Relaxed structures from a DFT study of Sc on Te's site in TeO2 (P41212)

They can include metastable forms and reference structures, such as a clean host or a free molecule. Learned potentials proposed many of the starting structures, and made any amorphous part.

A periodic cell (O32ScTe15, net moment 1 μB), relaxed in DD-RSH-CAM with forces of up to 0.24 eV/Å left:
48
Lattice="-9.6885 0 0 0 -9.6885 0 -4.8443 -4.8443 7.7035" pbc="T T T"
O -8.125 -1.252 0.509
O -3.11 -1.104 0.487
O -7.986 -5.954 0.592
O -3.134 -5.971 0.575
O -4.122 -3.518 1.349
O -4.192 -8.373 1.368
O -9.02 -3.608 1.426
O -8.731 -8.389 1.508
Te -2.624 -7.104 1.95
Te -7.5 -2.272 1.887
Te -2.581 -2.203 1.873
Te -7.535 -7.038 2.002
O -10.867 -10.325 2.292
O -6.176 -10.388 2.459
O -6.082 -5.673 2.536
O -10.964 -5.581 2.464
O -8.572 -11.455 3.303
O -3.679 -11.365 3.263
O -3.695 -6.59 3.374
O -8.536 -6.517 3.433
Te -9.828 -9.885 3.792
Te -5.045 -9.898 3.836
Te -9.941 -4.952 3.871
Te -4.998 -5.042 3.956
O -11.416 -8.54 4.344
O -11.449 -3.67 4.295
O -6.545 -8.485 4.386
O -6.57 -3.803 4.416
O -10.38 -10.965 5.154
O -5.551 -11.024 5.212
O -10.453 -6.07 5.251
O -5.457 -6.08 5.416
Te -11.937 -7.464 5.745
Te -12.043 -12.36 5.756
Te -7.102 -12.391 5.817
Te -7.101 -7.443 5.807
O -13.257 -4.092 6.142
O -13.251 -9.003 6.335
O -8.335 -8.987 6.323
O -8.493 -4.149 6.277
O -10.889 -12.865 7.139
O -10.793 -7.991 7.108
O -6.071 -13.015 7.194
O -5.971 -7.95 7.194
Sc -14.275 -14.337 7.673
Te -9.573 -14.338 7.7
Te -14.381 -9.501 7.7
Te -9.487 -9.494 7.688
